Computed values

Compound  Space group  Case  measured  Method  Remark  Result
PtCu3  Pm-3m  -  -  EAM (force field)  -  Voigt–Reuss–Hill shear modulus 51.70 GPa; polycrystalline Young's modulus (Hill) 140.3 GPa; elastic stiffness coefficient c11 196.4 GPa; elastic stiffness coefficient c12 146.4 GPa; elastic stiffness coefficient c44 83.78 GPa; VRH Poisson's ratio 0.357
Ir3Nb2Li3B  R3m, No. 160  -  -  PET-OMat-S (machine-learned potential)  -  Voigt–Reuss–Hill shear modulus 51.81 GPa; polycrystalline Young's modulus (Hill) 141.4 GPa; elastic stiffness coefficient c11 299.3 GPa; elastic stiffness coefficient c12 119.3 GPa; elastic stiffness coefficient c13 117.4 GPa; elastic stiffness coefficient c33 267.6 GPa
NbZrBa2O6  Fm-3m, No. 225  -  -  SevenNet-l3i5 (machine-learned potential)  -  Voigt–Reuss–Hill shear modulus 72.61 GPa; polycrystalline Young's modulus (Hill) 188.4 GPa; elastic stiffness coefficient c11 282.9 GPa; elastic stiffness coefficient c12 91.38 GPa; elastic stiffness coefficient c44 60.26 GPa; VRH Poisson's ratio 0.298
SiGe  P3m1, No. 156  -  -  MACE-MPA-0 (machine-learned potential)  -  Voigt–Reuss–Hill shear modulus 46.01 GPa; polycrystalline Young's modulus (Hill) 115.1 GPa; elastic stiffness coefficient c11 141.8 GPa; elastic stiffness coefficient c12 52.21 GPa; elastic stiffness coefficient c13 35.31 GPa; elastic stiffness coefficient c33 164.7 GPa
AlGaIn2S6  P-6m2, No. 187  -  -  SevenNet-0 (machine-learned potential)  -  Voigt–Reuss–Hill shear modulus 19.60 GPa; polycrystalline Young's modulus (Hill) 53.88 GPa; elastic stiffness coefficient c11 92.54 GPa; elastic stiffness coefficient c12 71.66 GPa; elastic stiffness coefficient c13 52.13 GPa; elastic stiffness coefficient c33 108.1 GPa
InBAsSb  R3m, No. 160  -  -  PBE  doubtful  Voigt–Reuss–Hill shear modulus 34.78 GPa; polycrystalline Young's modulus (Hill) 87.82 GPa; elastic stiffness coefficient c11 102.2 GPa; elastic stiffness coefficient c12 41.02 GPa; elastic stiffness coefficient c13 30.31 GPa; elastic stiffness coefficient c33 151.3 GPa
Mg4ZrSnSi2N8  P1  -  -  PET-OMat-S (machine-learned potential)  -  Voigt–Reuss–Hill shear modulus 75.73 GPa; polycrystalline Young's modulus (Hill) 192.3 GPa; VRH Poisson's ratio 0.269; v_L (polycrystal) 7.814 km s⁻¹; transverse acoustic velocity v_T in polycrystalline form 4.391 km s⁻¹; Debye temperature derived from elastic moduli 625.8 K
potassium metaantimonate (KSbO3)  R-3, No. 148  -  -  LDA  -  Voigt–Reuss–Hill shear modulus 36.75 GPa; polycrystalline Young's modulus (Hill) 95.57 GPa; elastic stiffness coefficient c11 177.3 GPa; elastic stiffness coefficient c12 85.90 GPa; elastic stiffness coefficient c13 34.89 GPa
rock-salt hafnium mononitride  Fm-3m, No. 225  -  shear modulus = 202 GPa (cubic), Young's modulus = 411 GPa (rock salt), C11 = 679 GPa (rock salt), C12 = 119 GPa (295 K, neutron scattering), C44 = 150 GPa (295 K, neutron scattering), Poisson's ratio = 0.25 (cubic)  MACE-MPA-0 (machine-learned potential)  -  Voigt–Reuss–Hill shear modulus 128.6 GPa; polycrystalline Young's modulus (Hill) 335.1 GPa; elastic stiffness coefficient c11 505.9 GPa; elastic stiffness coefficient c12 172.2 GPa; elastic stiffness coefficient c44 108.0 GPa; VRH Poisson's ratio 0.303
GeSSe  P3m1, No. 156  -  -  PET-OMat-S+D3(BJ) (machine-learned potential)  -  Voigt–Reuss–Hill shear modulus 16.97 GPa; polycrystalline Young's modulus (Hill) 44.09 GPa; elastic stiffness coefficient c11 113.0 GPa; elastic stiffness coefficient c12 44.48 GPa; elastic stiffness coefficient c13 17.61 GPa; elastic stiffness coefficient c33 28.90 GPa
Al7NiPt2Ru4  P4mm, No. 99  -  -  MACE-MPA-0 (machine-learned potential)  -  Voigt–Reuss–Hill shear modulus 93.61 GPa; polycrystalline Young's modulus (Hill) 242.4 GPa; elastic stiffness coefficient c11 303.2 GPa; elastic stiffness coefficient c12 143.0 GPa; elastic stiffness coefficient c13 141.2 GPa; elastic stiffness coefficient c33 315.2 GPa
GaAs  R-3m  -  GaAs (F-43m): Young's modulus = 118 GPa, Poisson's ratio = 0.24, microindentation hardness = 7.5 GPa, longitudinal speed of sound = 5.24 km/s; GaAs (zincblende, F-43m): shear modulus = 48.8 GPa (isotropic polycrystal average)  GFN1-xTB (tight binding)  -  Voigt–Reuss–Hill shear modulus 25.55 GPa; polycrystalline Young's modulus (Hill) 65.21 GPa; total energy per atom referenced to the zinc-blende (B3) structure 139.2 meV atom⁻¹; VRH Poisson's ratio 0.276; empirical Vickers hardness estimate 3.858 GPa; v_L (polycrystal) 4.185 km s⁻¹
zinc-blende GaSb  F-43m  -  shear modulus = 34.2 GPa (isotropic average of measured elastic constants), Young's modulus = 88 GPa (zincblende, isotropic polycrystal average), C11 = 88.5 GPa (cubic, 298 K), C12 = 40.3 GPa (at 298 K, from ultrasonic wave velocities), C44 = 43.2 GPa (ZnS type, single crystal, adiabatic), Poisson's ratio = 0.3 (sphalerite)  PET-OMat-S (machine-learned potential)  -  Voigt–Reuss–Hill shear modulus 30.09 GPa; polycrystalline Young's modulus (Hill) 74.00 GPa; elastic stiffness coefficient c11 74.13 GPa; elastic stiffness coefficient c12 31.42 GPa; elastic stiffness coefficient c44 37.85 GPa; VRH Poisson's ratio 0.230
Pb2SSe  P4/mmm, No. 123  -  -  PBEsol  -  Voigt–Reuss–Hill shear modulus 30.80 GPa; polycrystalline Young's modulus (Hill) 77.98 GPa; elastic stiffness coefficient c11 96.65 GPa; elastic stiffness coefficient c12 59.39 GPa; elastic stiffness coefficient c13 11.77 GPa; elastic stiffness coefficient c33 140.4 GPa
TiNaNI  R3m, No. 160  -  -  PET-OMat-S (machine-learned potential)  -  Voigt–Reuss–Hill shear modulus 31.03 GPa; polycrystalline Young's modulus (Hill) 79.26 GPa; elastic stiffness coefficient c11 142.9 GPa; elastic stiffness coefficient c12 53.05 GPa; elastic stiffness coefficient c13 23.25 GPa; elastic stiffness coefficient c33 80.72 GPa
Sn5SeTe4  C2/m, No. 12  -  -  PET-OMat-S (machine-learned potential)  -  Voigt–Reuss–Hill shear modulus 19.83 GPa; polycrystalline Young's modulus (Hill) 51.04 GPa
rock-salt LaS  Fm-3m  -  -  PET-OMAD-S (machine-learned potential)  -  Voigt–Reuss–Hill shear modulus 29.35 GPa; polycrystalline Young's modulus (Hill) 80.32 GPa; elastic stiffness coefficient c11 200.1 GPa; elastic stiffness coefficient c12 52.28 GPa; elastic stiffness coefficient c44 14.02 GPa; VRH Poisson's ratio 0.368
Sr3BPO3  P6_3/mmc, No. 194  lattice parameters set to Ba3BPO3 values  -  SevenNet-0 (machine-learned potential)  -  Voigt–Reuss–Hill shear modulus 15.20 GPa; polycrystalline Young's modulus (Hill) 39.03 GPa; elastic stiffness coefficient c11 55.14 GPa; elastic stiffness coefficient c12 26.80 GPa; elastic stiffness coefficient c13 12.78 GPa; elastic stiffness coefficient c33 56.86 GPa
V3Al3N8  P-6, No. 174  -  -  PET-OMat-S (machine-learned potential)  -  Voigt–Reuss–Hill shear modulus 44.75 GPa; polycrystalline Young's modulus (Hill) 123.0 GPa; elastic stiffness coefficient c11 219.1 GPa; elastic stiffness coefficient c12 142.3 GPa; elastic stiffness coefficient c13 114.5 GPa; elastic stiffness coefficient c33 290.0 GPa
Al4P2AsSb  Cm, No. 8  -  -  GFN1-xTB (tight binding)  -  Voigt–Reuss–Hill shear modulus 29.59 GPa; polycrystalline Young's modulus (Hill) 77.36 GPa; VRH Poisson's ratio 0.307; empirical Vickers hardness estimate 4.468 GPa; v_L (polycrystal) 5.562 km s⁻¹; transverse acoustic velocity v_T in polycrystalline form 2.934 km s⁻¹
Cr2Hf4BN  P-3m1, No. 164  -  -  MACE-MPA-0 (machine-learned potential)  -  Voigt–Reuss–Hill shear modulus 41.74 GPa; polycrystalline Young's modulus (Hill) 109.6 GPa; elastic stiffness coefficient c11 172.7 GPa; elastic stiffness coefficient c12 84.15 GPa; elastic stiffness coefficient c13 54.30 GPa; elastic stiffness coefficient c33 154.8 GPa
Li3Ru3PdO8  R-3m  -  -  PET-OMat-S (machine-learned potential)  -  Voigt–Reuss–Hill shear modulus 23.85 GPa; polycrystalline Young's modulus (Hill) 66.33 GPa; elastic stiffness coefficient c11 155.9 GPa; elastic stiffness coefficient c12 114.7 GPa; elastic stiffness coefficient c13 63.77 GPa; elastic stiffness coefficient c33 131.2 GPa
Mg3PAs  Pmm2  -  -  r2SCAN  -  Voigt–Reuss–Hill shear modulus 34.06 GPa; polycrystalline Young's modulus (Hill) 84.32 GPa
Nb3CN2  P-3m1, No. 164  -  -  MACE-MPA-0 (machine-learned potential)  -  Voigt–Reuss–Hill shear modulus 79.42 GPa; polycrystalline Young's modulus (Hill) 220.3 GPa; elastic stiffness coefficient c11 451.4 GPa; elastic stiffness coefficient c12 249.0 GPa; elastic stiffness coefficient c13 287.9 GPa; elastic stiffness coefficient c33 378.6 GPa
GaIn2P2As  P3m1, No. 156  lattice parameters set to In2GaP2Sb values  -  PBEsol  -  Voigt–Reuss–Hill shear modulus 33.02 GPa; polycrystalline Young's modulus (Hill) 80.09 GPa; elastic stiffness coefficient c11 95.14 GPa; elastic stiffness coefficient c12 24.72 GPa; elastic stiffness coefficient c13 18.65 GPa; elastic stiffness coefficient c33 103.7 GPa
Cd4SSeTe2  Pm, No. 6  -  -  Stillinger-Weber (force field)  -  Voigt–Reuss–Hill shear modulus 25.97 GPa; polycrystalline Young's modulus (Hill) 66.18 GPa; VRH Poisson's ratio 0.274; v_L (polycrystal) 3.838 km s⁻¹; transverse acoustic velocity v_T in polycrystalline form 2.141 km s⁻¹; Debye temperature derived from elastic moduli 228.7 K
ZrSnS2Se2  P3m1, No. 156  -  -  PBE+D3(BJ)  -  Voigt–Reuss–Hill shear modulus 21.54 GPa; polycrystalline Young's modulus (Hill) 53.74 GPa; elastic stiffness coefficient c11 117.8 GPa; elastic stiffness coefficient c12 28.40 GPa; elastic stiffness coefficient c13 10.75 GPa
SnAlMo2Ti4  R-3m, No. 166  -  -  SevenNet-l3i5 (machine-learned potential)  -  Voigt–Reuss–Hill shear modulus 22.84 GPa; polycrystalline Young's modulus (Hill) 65.15 GPa; elastic stiffness coefficient c11 178.9 GPa; elastic stiffness coefficient c12 125.6 GPa; elastic stiffness coefficient c13 125.8 GPa; elastic stiffness coefficient c33 221.4 GPa
TaGaCd2As4  Pmm2, No. 25  -  -  PET-OMat-S (machine-learned potential)  -  Voigt–Reuss–Hill shear modulus 13.81 GPa; polycrystalline Young's modulus (Hill) 38.06 GPa; VRH Poisson's ratio 0.378; v_L (polycrystal) 3.432 km s⁻¹; transverse acoustic velocity v_T in polycrystalline form 1.522 km s⁻¹; Debye temperature derived from elastic moduli 170.5 K
FeGa2S4  P-42m  -  -  PET-OMat-S (machine-learned potential)  not the ground state  Voigt–Reuss–Hill shear modulus 26.29 GPa; polycrystalline Young's modulus (Hill) 66.78 GPa; elastic stiffness coefficient c11 73.20 GPa; elastic stiffness coefficient c12 44.43 GPa; elastic stiffness coefficient c13 34.65 GPa; elastic stiffness coefficient c33 64.71 GPa
Cr3FeSi4  R3  -  -  MACE-MPA-0 (machine-learned potential)  -  Voigt–Reuss–Hill shear modulus 106.2 GPa; polycrystalline Young's modulus (Hill) 263.1 GPa; elastic stiffness coefficient c11 323.3 GPa; elastic stiffness coefficient c12 102.5 GPa; elastic stiffness coefficient c13 98.25 GPa; elastic stiffness coefficient c33 269.4 GPa
cesium lead trichloride (CsPbCl3)  Pm-3m, No. 221  lattice parameters set to CsPbBr3 values  unstrained CsPbCl3 (cubic perovskite, Pm-3m): shear modulus = 5.67 GPa (single crystal, 323 K, isotropic Hill average from single-crystal elastic constants, ultrasonic pulse)  RPBE  -  Voigt–Reuss–Hill shear modulus 6.27 GPa; polycrystalline Young's modulus (Hill) 15.33 GPa; elastic stiffness coefficient c11 19.27 GPa; elastic stiffness coefficient c12 4.17 GPa; elastic stiffness coefficient c44 5.54 GPa